Simulation summary

r2SCAN+rVV10 gives PbCaBr4 in C2/m a ΔEf of -1.66 eV atom⁻¹.
r2SCAN meta-GGA predicts that CuSrBa3O5 in Imm2 has a net magnetization of 0.00 Bohr magnetons per atom.
HSE06 hybrid DFT predicts that InBr in Cmcm has a computed Eg (direct) of 1.68 eV. In the lab, it shows a smallest direct gap of 2.33 eV (2 K, polarised reflection).
diffusion Monte Carlo on cohesion (with LDA's fixed nodes) predicts that orthorhombic YLaO3 has a DMC atomization energy per atom of 7.28 eV atom⁻¹.
HSE06 hybrid DFT gives TaTiRa2O6 in Fm-3m a ΔEf of -3.04 eV atom⁻¹.
HSE06 hybrid DFT gives Al2Be2S5 in C2/c a computed bandgap energy of 3.07 eV.
r2SCAN meta-GGA predicts that Al2FeRe in P4/nmm has a bulk modulus K of 171 GPa.
PBEsol+DMFT at 600 K, paramagnetic predicts that 1:2 ordered perovskite Ta2NiSr3O9 has a maximum root-mean-square z component of the instantaneous local moment in DMFT of 1.90 μB, a largest long-lived local moment along one axis in paramagnetic DMFT of 1.9 μB and a DMFT band gap in the paramagnetic phase of 3.4 eV.
r2SCAN meta-GGA gives RhMoP in Pnma a G of 111 GPa and a tensile modulus of 290 GPa.
r2SCAN meta-GGA predicts that MgPoO3 in P63 has a net magnetization of 0.00 Bohr magnetons per atom.
r2SCAN meta-GGA gives PtTiSi in Pnma a mass density of 10.17 g/cm³, an atomization energy per atom of 6.08 eV atom⁻¹ and a Fermi-level density of states of 0.14 per eV per atom.
r2SCAN+U predicts that Mo3Ni2K8O16 in P1 has a mass density of 2.93 g/cm³ and an E_hull (compound itself excluded from the hull) of 42 meV per atom.